{"compound": "Al2B2BaO7", "space_group": "#63", "method": "HSEsol", "computed band-gap energy [eV]": 6.8, "measured": "Al2B2BaO7 (R32): optical gap 6.19 eV"}
{"compound": "Mn3ZnSeTe3", "space_group": "P3m1", "method": "MS2", "formation enthalpy [eV atom⁻¹]": -0.3}
{"compound": "AgBi2HgSr2", "space_group": "#156", "system": "(0001) plane strained biaxially by +0.75%", "method": "MS1", "computed band-gap energy [eV]": 0.0}
{"compound": "MnMoPtNi", "space_group": "Pmmm", "method": "PBEsol+DMFT", "maximum dynamically screened moment of a d shell in the paramagnetic state [Bohr magnetons]": 2.049, "maximum instantaneous local moment of a d shell [Bohr magnetons]": 2.792}
{"compound": "Ge2Ni2Yb", "space_group": "#139", "system": "+1.5% uniaxial strain parallel to [001]", "method": "DFT (PBEsol)", "volume per atom [Å3/atom]": 16}
{"compound": "Ba2NbO6Ti", "space_group": "#123", "method": "DFT (PBEsol)", "computed band-gap energy [eV]": 0.0}
{"compound": "InSc2Ti", "space_group": "#123", "method": "r2SCAN meta-GGA", "mass density [g/cm^3]": 4.861, "mean nearest-neighbour distance [Å]": 3.043, "cell parameter a [Å]": 3.310, "length of lattice vector c [Å]": 7.878, "average of the 12 shortest interatomic distances from the Ti site [Å]": 3.121}
{"compound": "BaLuO8P2", "space_group": "#164", "system": "(0001) plane strained biaxially by -1%", "method": "BEEF-vdW", "average DOS within approximately ±0.4 eV of the Fermi level [states/eV per atom]": 0.802, "strain energy E_s [meV atom⁻¹]": 1.627, "mean in-plane normal stress in the tension-positive convention [GPa]": -1.422}
{"compound": "Li3Pd7", "space_group": "#12", "method": "r2SCAN meta-GGA", "computed band-gap energy [eV]": 0.0}
{"compound": "Al7As2N2P3", "space_group": "#160", "method": "DFT (PBEsol)", "formation enthalpy [eV atom⁻¹]": -0.5}
{"compound": "delafossite O2PdRh", "system": "-1.6% uniaxial strain parallel to [0001]", "method": "HSE06 hybrid DFT", "computed band-gap energy [eV]": 0.0, "measured": "unstrained O2PdRh (R-3m): band gap 0 eV (metallic, no gap)"}
{"compound": "ordered Ge0.25Si0.75", "space_group": "#115", "method": "MACE-MPA-0 (machine-learned potential)", "Hill shear modulus [GPa]": 45.68, "Young's modulus (Voigt–Reuss–Hill average) [GPa]": 115.1, "elastic stiffness c11 [GPa]": 150.8, "elastic stiffness c12 [GPa]": 28.00, "elastic stiffness c13 [GPa]": 59.94, "elastic stiffness c33 [GPa]": 122.3}
{"compound": "Mg8SeTe7", "space_group": "Pmm2", "method": "PET-OMat-S+D3(BJ) (machine-learned potential)", "volume per atom [Å3/atom]": 32}
{"compound": "CuNi4Pt4", "space_group": "#139", "system": "(110) plane strained biaxially by -3%", "method": "EAM (force field)", "strain energy E_s [meV atom⁻¹]": 12.13, "mean in-plane normal stress in the tension-positive convention [GPa]": -5.516}
{"compound": "AgCo3NbNi", "space_group": "#160", "system": "at a pressure of 2 GPa", "method": "r2SCAN meta-GGA", "cell parameter a [Å]": 4.686, "length of lattice vector c [Å]": 11.95, "mass density [g/cm^3]": 9.566, "mean nearest-neighbour distance [Å]": 2.477, "shortest Ni–neighbor distance in the first coordination shell [Å]": 2.399, "first-shell Ni bond distance (max.) [Å]": 2.416}
{"compound": "CGe2Si3", "space_group": "#115", "method": "r2SCAN+D3(BJ)", "average DOS within approximately ±0.4 eV of the Fermi level [states/eV per atom]": 0.072}
{"compound": "PbS2", "space_group": "#186", "method": "B3PW91", "computed minimum direct energy gap [eV]": 1.299}
{"compound": "Pb3SSeTe", "space_group": "Imm2", "method": "r2SCAN meta-GGA", "computed band-gap energy [eV]": 0.6}
{"compound": "AgCu2Cl4", "space_group": "P-42m", "system": "at 1 GPa", "method": "r2SCAN-L", "computed band-gap energy [eV]": 0.0}
{"compound": "CsSbH", "space_group": "C2/m", "method": "PBEsol+D3(BJ)", "remark": "doubtful: it includes the strain energy of another functional's geometry", "formation enthalpy [eV atom⁻¹]": -0.2}
{"compound": "C10H4Br4N2", "space_group": "Cc", "method": "rVV10", "electron band mass [m₀]": 2.96}
{"compound": "Co2NiPt3", "space_group": "P3m1", "method": "EAM (force field)", "B_0 [GPa]": 223}
{"compound": "AlB3P3As", "space_group": "Cm", "method": "vdW-DF-C09", "remark": "doubtful: it includes the strain energy of another functional's geometry", "formation enthalpy [eV atom⁻¹]": -0.2}
{"compound": "FeIO", "space_group": "#13", "method": "rVV10", "Hill shear modulus [GPa]": 21.80, "Young's modulus (Voigt–Reuss–Hill average) [GPa]": 55.84, "maximum local spin moment [Bohr magnetons]": 3.426, "ν_VRH": 0.281}